Computed values

At the HSE level, CuAgHgSiSe2Te2 [#5] shows a V/N of 27 Å3/atom.

According to MACE-MPA-0 (machine-learned potential), Ta4Pd [Fmmm] has a V/N of 18 Å3/atom.

According to r²SCAN, In6AlGaP8 [#38] has a V/N of 24 Å3/atom.

According to r²SCAN, LaIrPb2 [Cmcm] has a V/N of 27 Å3/atom.

According to r²SCAN, B2Al2NP3 [#156] (+0.5% uniaxial strain along [11-20]) has a V/N of 14 Å3/atom.

At the PET-OMat-S (machine-learned potential) level, strontium titanium oxide (SrTiO3) [#99] shows a V/N of 12 Å3/atom. Measurements on SrTiO3 (Pm-3m) find a volume of 11.91 Å³/atom (diffraction).

According to r²SCAN, TlSbSe2 [R-3m] has a V/N of 29 Å3/atom. As measured, TlSbSe2 (Cmmm) has a volume of 28.21 Å³/atom (diffraction).

According to HSE, La3Ga5SnO14 [#150] (-2% biaxial strain in the (0001) plane) has a V/N of 13 Å3/atom. Measurements on unstrained La3Ga5SnO14 (P321) find a volume of 13.19 Å³/atom (diffraction).

At the HSE level, Rb2PbCl4 [#12] (remark: doubtful: it relaxed to a cell whose proportions differ from the given one's by over 8%) shows a V/N of 34 Å3/atom.

At the GGA-PBEsol level, Nb7Ni6 [#166] (+1% uniaxial strain along [1-100]) shows a V/N of 14 Å3/atom.

According to r²SCAN, Co3Mn2Pd2Ni [#115] has a V/N of 13 Å3/atom.

According to LDA, Cs2NbO3F [#107] has a V/N of 17 Å3/atom.

According to PET-OMat-S (machine-learned potential), WTi2IrO8 [Cmm2] (at 5 GPa) has a V/N of 11 Å3/atom.

At the GGA-PBEsol level, MgZn3STe3 [#38] shows a V/N of 27 Å3/atom.

According to PET-OMat-S (machine-learned potential), RhCoNi2Al4 [Amm2] has a V/N of 12 Å3/atom.

At the GGA-PBEsol level, TiSiP [#129] (+0.5% uniaxial strain along [110]) shows a V/N of 14 Å3/atom.

At the r²SCAN level, ordered In0.75Al0.25Sb [#8] shows a V/N of 34 Å3/atom.

At the rVV10 level, CO2 [Cmce] (at 4 GPa) shows a V/N of 11 Å3/atom. Experiment gives CO2 (Pa-3) at ambient pressure a volume of 14.82 Å³/atom (150 K, diffraction).

At the SevenNet-0 (machine-learned potential) level, Fe2CoPt2Ni3 [#47] shows a V/N of 12 Å3/atom.

At the MACE-MPA-0 (machine-learned potential) level, Ga2Ge2O7 [C2/c] shows a V/N of 13 Å3/atom.

According to LDA, ZnHfO3 [R-3] has a V/N of 11 Å3/atom.

According to GGA-PBEsol, weberite-type Ag2Te2O7 (-1.5% biaxial strain in the (001) plane) has a V/N of 13 Å3/atom.

At the HSE06+D3(BJ) level, 1T-niobium(IV) telluride [#164] (-2.4% uniaxial strain along [11-20]) shows a V/N of 24 Å3/atom. Experimentally, unstrained NbTe2 (C2/m) has a volume of 26.20 Å³/atom (diffraction).

At the rSCAN level, Ba2HfO4 [#139] shows a V/N of 17 Å3/atom.

According to r2SCAN+D3(BJ), C7H8S [#4] (at 4 GPa) has a V/N of 8 Å3/atom.

According to LDA, SiS2 [C2/m] has a V/N of 16 Å3/atom. As measured, SiS2 (I-42d) has a volume of 21.34 Å³/atom (diffraction).

According to MACE-MPA-0 (machine-learned potential), NbPt2Al5 [#139] has a V/N of 15 Å3/atom.

At the HSE level, Pb3ZrTiRuO9 [Amm2] (+2.4% biaxial strain in the (100) plane) shows a V/N of 13 Å3/atom.

At the SevenNet-0 (machine-learned potential) level, Au5Co [#65] shows a V/N of 17 Å3/atom.

At the AM05 level, ZrTa2Fe3 [#123] (-1.2% biaxial strain in the (001) plane) shows a V/N of 14 Å3/atom.

At the r²SCAN level, YInPb2O7 [#74] shows a V/N of 13 Å3/atom.

At the GGA-PBEsol level, Mn6FeInO2 [Fm-3m] shows a V/N of 12 Å3/atom.